Calculated properties

[PBE+D3(BJ)] Li2GaAlO4 in C2/m, (010) surface, 4.3 Å film: calculated band gap = 2.04 eV
[PET-MAD-S 1.6 (machine-learned potential)] MnP-type ZrTe in Pnma, no. 62: volume = 24.9 Å³/atom; vs experimental value: volume = 24.20 Å³/atom (293 K, diffraction)
[PW91] Zr4C3N in Pm-3m, no. 221: volume = 12.8 Å³/atom
[DFT-PBEsol] Cd2ZnTe3 (cadmium zinc telluride) in I-4m2, no. 119: lattice constant a = 4.467 Å, lattice constant c = 19.09 Å, density = 5.868 g/cm³, mean distance to the nearest neighbour = 2.720 Å, shortest distance between two atoms = 2.653 Å
[DFT-r2SCAN] ZrTa2Si6 (zirconium tantalum silicide) in C222, no. 21: density of states within about 0.2 eV of the Fermi level = 0.214 states/eV per atom
[DFT (LDA)] Li-Al compound Li9Al4 in P-1, no. 2, (100) surface plane, 13.0-Å-thick slab (remark: doubtful: it includes the strain energy of another functional's geometry): surface energy = 1.14 J/m2
[rigid-ion Morse (force field)] Mg2SnGeO6 in Cm: shear modulus (Hill average) = 56.36 GPa, Young's modulus (Hill average) = 147.0 GPa, highest zone-centre vibration of the computed cell = 883.4 cm⁻¹, Poisson's ratio (Hill average) = 0.304, longitudinal speed of sound in a polycrystal = 6.537 km/s, transverse speed of sound in a polycrystal = 3.469 km/s
[DFT-PBEsol] CoNiSi4 in P4/mmm, neutral Si interstitial, under -1% of biaxial strain in the (001) plane, 24-atom cell, from the pure elements: formation energy = 4.21 eV
[DFT-PBE] ScAlN2 (scandium aluminum nitride) in P3m1, no. 156, (11-20) surface plane, 8.3-Å-thick slab: ionization energy = 4.05 eV
[DFT (LDA)] SnSiC2 in P3m1, no. 156, Al-for-Sn substitution (Al(Sn)) (site 1 of 3), 1/9 substitution (remark: doubtful: it includes the strain energy of another functional's geometry): substitution energy = -1.42 eV
[DFT (LDA)] Mg2ZnO3 (magnesium zinc oxide) in Immm, no. 71, (010) surface plane, 6.3-Å-thick slab: ionization energy = 5.31 eV
[DFT-PBEsol] SrInAl2Sb in P3m1: density of states within about 0.4 eV of the Fermi level = 0.308 states/eV per atom
[DFT-PBEsol] fluorite-type CoSi2, (111) surface plane, 12.4-Å-thick slab (remark: doubtful: it includes the strain energy of another functional's geometry): surface energy = 1.69 J/m2
[DFT-PBE] TiTaV2O8 in P2/m: formation energy = -2.68 eV/atom
[DFT-r2SCAN] Mo2SSe2Te in P3m1, neutral Se vacancy (site 2 of 2), 24-atom cell (remark: doubtful): net spin moment of the cell = 0.112 μB, largest spin moment on one atom = 0.035 μB
[DFT-PBEsol] AlGaB4N6 in Pm, no. 6, neutral N-site vacancy (V(N)) (site 3 of 6), 24 atoms per supercell: net spin moment of the cell = 1 μB, largest spin moment on one atom = 0.163 μB
[DFT-PBE] BN, O-for-N substitution (O(N)) in a sheet, 1/16 substitution (remark: doubtful): work function = 1.38 eV
[PBE+D3(BJ)] wurtzite AlP in P63mc, (10-10) surface, 13.4 Å film (remark: doubtful: it includes the strain energy of another functional's geometry): surface energy = 1.04 J/m2
[PET-OMat-S (machine-learned potential)] ZrSSe in P-6m2, neutral Se vacancy, 24-atom cell, from the pure elements (remark: doubtful: it includes the strain energy of another functional's geometry): formation energy = 1.68 eV
[PBE+D3(BJ)] Sb2SeTe2 in R3m, no. 160: formation energy = -0.16 eV/atom
[DFT-PBEsol] chalcopyrite CuInSe2 in I-42d, (110) surface, 10.2 Å film: electron affinity = 4.48 eV; vs experimental value: CuInSe2 (I-42d): electron affinity = 4.6 eV
[DFT-PBEsol] CoPtSi2 (cobalt platinum silicide) in P21, no. 4, (001) surface plane, 9.6-Å-thick slab (remark: doubtful: it includes the strain energy of another functional's geometry): surface energy = 1.57 J/m2
[DFT-PBE] Ru-Cu-Al compound Ru2Cu3Al5 in P4/mmm, no. 123: lattice constant a = 3.060 Å, lattice constant c = 14.40 Å
[DFT-r2SCAN] Mg2CdO3 (magnesium cadmium oxide) in P-3m1, no. 164, (10-10) surface plane, 10.8-Å-thick slab: calculated band gap = 0.00 eV
[DFT (LDA)] MgGeO3 ilmenite, (11-20) surface plane, 9.9-Å-thick slab: ionization energy = 7.13 eV
[HSE06@PBE] zinc-blende CdSe in F-43m, no. 216, (110) surface plane, 4.3-Å-thick slab: calculated smallest direct gap = 2.668 eV; vs experimental value: bulk CdSe (zincblende, F-43m): band gap = 1.7 eV (300 K)
[DFT-PBE] YScN2 (yttrium scandium nitride) in P4/mmm, no. 123: density = 5.075 g/cm³, mean distance to the nearest neighbour = 2.361 Å, mean distance from Sc to its 6 nearest neighbours = 2.366 Å, mean distance from Y to its 6 nearest neighbours = 2.366 Å
[PBE+D3(BJ)] FeNbTe3 in P21/m, sheet, 1 layer: work function = 4.74 eV
[rigid-ion Morse (force field)] cotunnite-type ZrO2 in Pnma, no. 62: volume = 10.4 Å³/atom; vs experimental value: ZrO2 (P21/c): volume = 11.74 Å³/atom (diffraction)
[DFT-HSE06] Al4Se3S in P3m1, no. 156, neutral Al self-interstitial (Al(i)), 32 atoms per supercell: calculated widest gap near the Fermi level = 0.294 eV, calculated gap between filled and empty levels = 0.000 eV
[r2SCAN+D3(BJ)] Zr2SSe2Te in P3m1, no. 156, I-for-Te substitution (I(Te)) (site 2 of 2), 1/8 substitution: lattice constant a = 3.713 Å, lattice constant c = 26.22 Å, mean distance from the doped site to its 3 nearest neighbours = 2.981 Å, change in volume per atom = -0.296 %
[DFT-PBE] CrAs in Pnma, (010) surface, 7.2 Å film: surface energy = 1.21 J/m2